{"compound": "CSiO4", "space_group": "F-43m, No. 216", "method": "SevenNet-0 (machine-learned potential)", "longitudinal sound velocity vl (polycrystalline) [km s⁻¹]": 11.63, "shear sound speed (polycrystalline) [km s⁻¹]": 5.636, "Debye temperature from elastic constants [K]": 788.4}
{"compound": "RuMo2Pd", "space_group": "P4/mmm, No. 123", "system": "using the RuFe2Pd cell parameters", "method": "DFT (PBEsol)", "electronic DOS in a window of about ±0.4 eV centered on the Fermi energy [states/eV per atom]": 1.287}
{"compound": "RhCu2Al3", "space_group": "Fmm2, No. 42", "system": "pressure: 5 GPa", "method": "DFT (PBEsol)", "cell volume per atom [Å³/atom]": 13.3}
{"compound": "CoPt", "space_group": "Pm-3m, No. 221", "method": "DFT (PBE)", "magnetic moment [μB per atom]": 1.16, "observed": "CoPt (tetragonal, P4/mmm): saturation moment per atom = 1.18 μB (low temperature)"}
{"compound": "FeCo5Pd2", "space_group": "P3m1", "method": "DFT (PBEsol)", "magnetic moment [μB per atom]": 1.39}
{"compound": "Ge2Bi3SbTe8", "system": "freestanding sheet, ε_biax = +3% in plane", "method": "DFT (PBEsol)", "CBM depth below vacuum [eV]": 4.65}
{"compound": "MgCuSSe", "space_group": "P3m1, No. 156", "method": "MACE-MPA-0 (machine-learned potential)", "remark": "without LO-TO splitting", "highest optical phonon frequency at Γ [cm^-1]": 344}
{"compound": "zinc-blende CuCl", "space_group": "F-43m", "system": "+4.5% uniaxial strain along [110], other dimensions held", "method": "GW (G0W0@PBE)", "theoretical minimum direct energy gap [eV]": 1.373, "observed": "unstrained CuCl (zincblende, F-43m): band gap = 3.43 eV (direct, Gamma6-Gamma7)"}
{"compound": "CdI2-type MgI2", "space_group": "P-3m1, No. 164", "system": "biaxially strained by +1.6% in the (0001) plane", "method": "DFT-LDA", "cell volume per atom [Å³/atom]": 32.7, "observed": "unstrained MgI2 (P-3m1): volume = 34.18 Å³/atom (150 K, diffraction)"}
{"compound": "InGa2BN4", "space_group": "Cm, No. 8", "method": "DFT (PBEsol)", "theoretical bandgap energy [eV]": 1.24}
{"compound": "ZrWN2", "space_group": "R-3m, No. 166", "method": "DFT (PBE)", "electronic DOS in a window of about ±0.2 eV centered on the Fermi energy [states/eV per atom]": 0.443, "mean magnitude of the group velocity on the Fermi surface [10⁵ m/s]": 6.295}
{"compound": "GaP", "system": "[110], [001] shear strain component = +4.5%", "method": "PBE+D3(BJ)", "lowest Γ-point phonon frequency excluding acoustic modes (imaginary reported as negative) [cm^-1]": 353.2}
{"compound": "InNO4", "space_group": "P3221", "system": "-1% uniaxial strain along [11-20]", "method": "DFT (PBE)", "effective mass of electrons [m_0]": 0.33}
{"compound": "Fe2PtPd", "space_group": "I4/mmm, No. 139", "method": "DFT (PBE)", "cell volume per atom [Å³/atom]": 13.9}
{"compound": "MgBr2", "system": "sheet", "method": "HSE06@PBE", "CBM depth below vacuum [eV]": 2.07}
{"compound": "MnMoGe2", "space_group": "P2_1, No. 4", "system": "biaxially strained by -2% in the (001) plane", "method": "DFT-LDA", "theoretical bandgap energy [eV]": 0.00}
{"compound": "AlCu", "space_group": "R-3m, No. 166", "method": "DFT-LDA", "electronic DOS in a window of about ±0.2 eV centered on the Fermi energy [states/eV per atom]": 0.331}
{"compound": "NiAs-type MoN", "method": "SCAN", "electronic DOS in a window of about ±0.2 eV centered on the Fermi energy [states/eV per atom]": 0.442}
{"compound": "Mg4TiN4", "space_group": "P-43m, No. 215", "system": "using the Mg4ZrN4 cell parameters", "method": "GW (G0W0@PBE)", "theoretical minimum direct energy gap [eV]": 3.344}
{"compound": "Co2Pt3PdSi3", "space_group": "Amm2, No. 38", "method": "BLYP", "heat of formation [eV per atom]": -0.29}
{"compound": "Ge4Se3Te", "space_group": "Pm, No. 6", "system": "biaxially strained by -2% in the (001) plane", "method": "vdW-DF-cx", "E_strained − E_unstrained [meV atom⁻¹]": 6.950, "average in-plane normal stress (+ tensile, − compressive) [GPa]": -2.389}
{"compound": "TiSn3S8", "space_group": "R-3m, No. 166", "method": "DFT (PBE)", "elastic tensor component C13 [GPa]": 19.56, "elastic tensor component C33 [GPa]": 81.81, "elastic tensor component C44 [GPa]": 22.53, "isotropic Poisson ratio (VRH)": 0.246, "longitudinal sound velocity vl (polycrystalline) [km s⁻¹]": 4.215, "shear sound speed (polycrystalline) [km s⁻¹]": 2.447}
{"compound": "Ga2TeSe", "space_group": "P3m1, No. 156", "method": "GW (G0W0@PBE)", "theoretical minimum direct energy gap [eV]": 0.952, "observed": "GaTe0.5Se0.5 (alloy, monoclinic, C2/m): band gap = 1.8 eV (nanostructure, photoluminescence)"}
{"compound": "Ni4GeSi3", "space_group": "Pm", "method": "DFT-LDA", "cell volume per atom [Å³/atom]": 11.9}